Simulation summary

compound  symmetry  case  functional  remark  top zone-centre optical mode [cm⁻¹]  observed
Ti-W-Ru-Ni compound TiWRuNi  No. 99  -  PBE  without LO-TO splitting  264  -
L10 NiCu  P4/mmm  -1.6% biaxial strain in the (001) plane  r2SCAN  without LO-TO splitting  288  -
SrTiO$_3$ (strontium titanium oxide)  No. 99  -0.8% biaxial strain in the (001) plane  rigid-ion Morse (force field)  doubtful; without LO-TO splitting  704  unstrained SrTiO3 (cubic perovskite, Pm-3m): highest zone-centre phonon = 546.1 cm⁻¹ (single crystal, 300 K, FTIR reflectivity)
CdHgS2  P3m1  -  PET-MAD-S 1.6 (machine-learned potential)  without LO-TO splitting  289  -